Calculated properties

DFT-PBEsol predicts that neutral antisite zirconium on the cobalt sublattice (Zr_Co) (site 1 of 2) in Al16Co7Zr6 (Fm-3m) (29-atom cell) has a mean outward NN displacement Δr around the defect of 0.175 Å and a maximum displacement of a host atom from its unrelaxed position of 0.175 Å.
HSE06@PBE gives a (100)-oriented BaHCl surface (P4/nmm) (10.9 Å film) an IP of 5.35 eV.
DFT-PBEsol predicts that Pt7PdGeSi7 (P1) has a D(E) averaged from about 0.4 eV below to about 0.4 eV above E_F of 0.260 states/eV per atom and a Pt8GeSi7–Pd8GeSi7 mixing energy (Pm endmembers as reference) of -2.646 meV atom⁻¹.
Stillinger-Weber (force field) gives Zn3Hg2S5 (R3m) a frequency of the lowest Γ-point optical mode (negative values denote imaginary frequencies) of 38.81 cm-1.
revTPSS gives a (100)-oriented tetragonal YOF surface (P4/nmm) (9.5 Å film) a calculated energy gap of 3.81 eV. Experimentally, bulk YOF (R-3m) has a band gap of 7.2 eV (powder).
DFT (LDA) predicts that the (001) facet of monteponite (CdO) (11.7 Å film) has a D(E) averaged from about 0.2 eV below to about 0.2 eV above E_F of 0.054 states/eV per atom.
DFT (LDA) gives a (11-20)-oriented Si2CGe surface (P3m1) (3.5 Å film) a work function φ of 4.61 eV.
DFT-PBE gives CdMg5Te5Se (P31m) a formation energy of -0.85 eV atom⁻¹.